[PBEsol] FeGe2 (space group Fmmm): E_form = -0.18 eV atom⁻¹
[PET-MAD-S 1.6 (machine-learned potential)] SnTiPbSrO6 (space group R3m, #160), uniaxial strain ∥ [0001]: +0.75%: V/N = 12.8 Å³/atom
[PBEsol] Sn2STe (space group Pm, #6), biaxial ε∥ = +0.75%, (010) plane: a-axis lattice constant = 4.474 Å, b-axis lattice constant = 4.212 Å, cell parameter along the c axis = 6.251 Å, density = 5.625 g/cc, mean nearest-neighbour distance = 2.761 Å, minimum distance from S to its nearest neighbors = 2.629 Å
[MACE-MPA-0 (machine-learned potential)] NiPd2Co (space group P4/mmm, #123), biaxial ε∥ = -1.5%, (110) plane: V/N = 13.2 Å³/atom
[PBE] ScLaO3 (space group P3m1, #156): E_form = -3.50 eV atom⁻¹
[WC] cubic TiSrO3 (space group Pm-3m, #221), biaxial ε∥ = -4.5%, (001) plane: V/N = 11.1 Å³/atom [experiment: unstrained TiSrO3 (Pm-3m): volume = 11.91 Å³/atom (diffraction)]
[LDA] CuPt-ordered AlGaAs2, uniaxial strain ∥ [0001]: -0.75%: V/N = 22.3 Å³/atom
[optB86b-vdW] RbCs (space group P4/mmm, #123), biaxial ε∥ = -2.4%, (001) plane (remark: doubtful: it relaxed to a cell whose proportions differ from the given one's by over 8%): density of states within about 0.2 eV of the Fermi energy = 0.993 states/eV per atom, Fermi-surface average of vF = 4.521 10⁵ m/s, total energy per atom referenced to zero strain = 1.016 meV atom⁻¹, half-trace of the in-plane stress tensor (compression negative) = -0.035 GPa
[PBE] stannite-type ZnCu2GeTe4, biaxial ε∥ = +2%, (100) plane: total energy per atom referenced to zero strain = 4.167 meV atom⁻¹, half-trace of the in-plane stress tensor (compression negative) = 1.190 GPa
[CHGNet 0.3.0 (machine-learned potential)] tetragonal rutile SnO2 (remark: without LO-TO splitting): ω_max(Γ) = 662 1/cm [experiment: highest zone-centre phonon = 782 cm⁻¹ (rutile, single crystal, B2g, Raman active)]
[SevenNet-l3i5 (machine-learned potential)] CuAl5Ru (space group P-6m2, #187): E_form = -0.17 eV atom⁻¹
[GLLB-SC] CuLi2TeS3I (space group Cm, #8), biaxial ε∥ = +1%, (010) plane: directional harmonic mean hole mass ⟨1/mh*⟩⁻¹ = 0.724 m_e
[GW (G₀W₀@PBEsol)] β-GaSe, biaxial ε∥ = +1.6%, (0001) plane: calculated Eg (direct) = 1.281 eV [experiment: unstrained GaSe (P63/mmc): smallest direct gap = 1.97 eV (powder, diffuse reflectance)]
[PBEsol] ReO3-type WO3 (remark: without LO-TO splitting): ω_max(Γ) = 563 1/cm
[PET-OMat-S+D3(BJ) (machine-learned potential)] ZrCl4 (space group P2/c, #13): V/N = 27.7 Å³/atom [experiment: volume = 27.82 Å³/atom (diffraction)]
[GFN1-xTB (tight binding)] Ga4PAs3 (space group R3m), +1% biaxial strain in the (0001) plane, other dimensions held: total energy per atom referenced to zero strain = 2.081 meV atom⁻¹, half-trace of the in-plane stress tensor (compression negative) = 1.375 GPa